At the HSE06 level, TaW4 (space group R-3m, #166) (under biaxial strain of +2% in the (11-20) plane, other dimensions fixed) shows a computed energy gap of 0.00 eV. According to HSE06, AuLaSb2Zn (space group P3m1, #156) has a computed energy gap of 0.20 eV. At the HSE06 level, Al7As4GaN4 (space group R3m, #160) (lattice fixed to that of GaAl7N4P4) shows a computed energy gap of 0.00 eV. At the HSE06 level, InPt2Zn (space group Pmm2, #25) shows a computed energy gap of 0.00 eV. According to HSE06, RuSi (ruthenium monosilicide) (space group Immm, #71) has a computed energy gap of 0.00 eV. When RuSi (P213) is measured, the band gap is 0.26 eV (electrical transport). According to HSE06, GaMnPtRh (space group F-43m, #216) has a computed energy gap of 0.00 eV. According to HSE06+D3(BJ), MoS4W (space group P-6m2, #187) (+4.5% biaxial strain parallel to (0001)) has a computed energy gap of 0.47 eV. In experiments on unstrained MoS4W (alloy, P63/mmc), the band gap is 1.4 eV (photoluminescence at ambient conditions). According to evGW0@r2SCAN, AgO2Sc (space group P6_3/mmc, #194) (under an applied pressure of 4 GPa) has a computed energy gap of 3.95 eV. In the lab, AgO2Sc (R-3m) at ambient pressure shows an optical gap of 3.8 eV (powder, diffuse reflectance).